DFT results

[GGA-PBEsol] GaB₄As₅ [Cm]: average volume per atom = 15.1 Å3/atom
[rev-vdW-DF2] CdZn5STe4Se [Cm]: average volume per atom = 27.8 Å3/atom
[GGA-PBEsol] PdPtH6 [R-3]: average volume per atom = 8.1 Å3/atom
[HSE] Ag₂Ga₂STe₃ [C2], external pressure of 1.5 GPa: average volume per atom = 27.5 Å3/atom
[BEEF-vdW] Ba₂MnTeO₆ [Fm3̄m] (remark: not the ground state): average volume per atom = 14.4 Å3/atom; vs measured: volume = 13.91 Å³/atom (diffraction)
[r²SCAN] YZrBi [P4/nmm]: average volume per atom = 26.7 Å3/atom
[LDA] ScBr₃ [R3̄]: average volume per atom = 27.8 Å3/atom
[PET-OMAD-S (machine-learned potential)] MgYAg₂ [Fm3̄m]: average volume per atom = 20.4 Å3/atom